Calculated properties

ordered Sc0.5In0.5N in #166, neutral lithium interstitial defect (Li_i), under +1.6% of biaxial strain in the (0001) plane ({111} on the underlying cubic axes), 28-atom cell
functional: DFT (PBEsol)
maximum host-atom displacement: 0.262 Å

RbMgBO3 in P63/mmc, Ge substituting for B, 1 in 6
functional: TPSS
total spin moment per cell: 1 μ_B
max. atomic spin moment m_s: 0.333 μ_B

zinc-blende GaP, (110) facet, 17.3 Å film
functional: PBE0@PBE
calculated energy gap: 2.35 eV
experiment: GaP (F-43m): band gap = 2.3 eV (p-type)

HfTiTe4 in P-3m1, Ta substituting for Hf, 1 in 4
functional: PBE+D3(BJ)
density of states within about 0.4 eV of the Fermi energy: 0.428 states/eV per atom

ordered GaSe0.25S0.75 in #156, silicon replacing gallium (SiGa) (site 3 of 4), 1 in 16
functional: PBE+D3(BJ)
length of lattice vector a: 3.655 Å
cell parameter along the c axis: 15.54 Å
average of the 4 shortest interatomic distances from the doping site: 2.270 Å
relative change in mean atomic volume: -0.678 %

EuGe2-type CaSi2
functional: DFT (PBEsol)
density of states within about 0.2 eV of the Fermi energy: 0.190 states/eV per atom
Fermi velocity averaged over the Fermi surface: 6.422 10⁵ m/s

Nb2W3Mo2 in #12
functional: DFT-LDA
enthalpy of formation: -0.07 eV per atom

tetragonal SrHfO3 in #140
functional: r2SCAN meta-GGA
remark: doubtful
orientationally averaged effective hole mass (harmonic average): 2.137 m0

MoRuGe2 in #4
functional: DFT (PBEsol)
length of lattice vector a: 4.892 Å
b-axis lattice constant: 4.863 Å
cell parameter along the c axis: 4.896 Å
ρ_calc: 9.760 g cm⁻³
⟨d_NN⟩: 2.466 Å
interaxial angle β in the conventional cell: 90.40 degrees

LaYNb2O8 in #5
functional: r2SCANh
calculated maximum bandgap in the neighbourhood of the Fermi energy: 5.029 eV
calculated gap between the highest occupied and lowest unoccupied levels: 5.029 eV

Y4O4TeSe in Cmmm
functional: LAK
remark: doubtful: it includes the strain energy of another functional's geometry
enthalpy of mixing ΔH_mix from the I4/mmm end members Y2O2Te and Y2O2Se: 6.594 meV per atom

HfZrTi2N4 in #47, neutral nitrogen vacancy (VN) (next to 2 Hf and 4 Ti), 32-atom cell, from the pure elements
functional: DFT (PBEsol)
formation enthalpy: 2.98 eV

Fe2PtPd in #47
functional: PET-OMat-S (machine-learned potential)
minimum optical phonon frequency ω_min at the Γ point (imaginary modes negative): 103.0 cm-1

LiMgF3 in #63
functional: PBEsol+D3(BJ)
remark: doubtful: it includes the strain energy of another functional's geometry
enthalpy of formation: -3.25 eV per atom

GaAl3P3As in #160, (11-20) facet, 9.7 Å film
functional: HSE06 hybrid DFT
calculated smallest direct gap: 1.923 eV

LiBi in #123, (110) facet, 14.2 Å film
functional: DFT (PBEsol)
remark: doubtful
γ_surf: 0.49 J/m2

ordered CdTe0.5S0.5 in #115
functional: DFT (PBE)
Debye temperature from elastic constants: 178.6 K

Si3C in #44
functional: r2SCAN meta-GGA
mean atomic volume: 14.8 Å³ per atom

Pt3Se4Te2 in #156, 2D sheet, 1 layer
functional: PBE+D3(BJ)
remark: doubtful
vacuum work function: 4.73 eV

AgIn in #12, (100) facet, 12.2 Å film
functional: r2SCAN meta-GGA
vacuum work function: 4.16 eV

Sb2SeTe2 in #160, 2D sheet, 1 layer
functional: rev-vdW-DF2
electron effective mass: 0.10 m0

fluorite-type NiSi2, (111) facet, 6.2 Å film
functional: DFT (PBEsol)
density of states within about 0.2 eV of the Fermi energy: 0.441 states/eV per atom

SiSSe in #156, antimony replacing silicon (SbSi), 1 in 9
functional: PBE+D3
remark: doubtful
total spin moment per cell: 0.476 μ_B
max. atomic spin moment m_s: 0.050 μ_B

ordered In0.5Al0.5N in #156, (11-20) facet, 5.0 Å film
functional: DFT (PBEsol)
calculated energy gap: 0.74 eV
experiment: In0.5Al0.5N (alloy, wurtzite, P63mc): optical gap = 2.56 eV (film, sputtered on sapphire, degenerate n-type 10^20-10^21 cm-3, Burstein-Moss shifted)

Hf2AuCuSi4 in #115, manganese replacing copper (MnCu), 1 in 4
functional: DFT (PBEsol)
remark: doubtful
substitution energy: 0.64 eV

Fe2Co2PtNi7 in #25
functional: PET-OMat-S (machine-learned potential)
enthalpy of formation: -0.07 eV per atom

In2AlNP2 in #156, (11-20) facet, 5.8 Å film
functional: PET-OMat-S (machine-learned potential)
γ_surf: 0.72 J/m2

alpha-MoB2 in P6/mmm, C substituting for B, 1 in 16
functional: LAK
substitution energy: 2.09 eV

BiSI in #62
functional: r2SCAN meta-GGA
calculated smallest direct gap: 2.233 eV
experiment: smallest direct gap = 1.63 eV (room-temperature photoluminescence peak)

CuAu-ordered Ga2AsP in P-4m2
functional: GFN1-xTB (tight binding)
bulk modulus K: 63 GPa

ordered Hf0.5Zr0.5C in #166, (10-10) facet, 4.7 Å film
functional: DFT (PBE)
vacuum work function: 3.49 eV

Al2NP in R3m, (11-20) surface, 5.2 Å film
functional: DFT (PBE)
⟨d_NN⟩: 1.982 Å
slab thickness between the outermost nuclei: 4.344 Å
shortest interatomic distance: 1.822 Å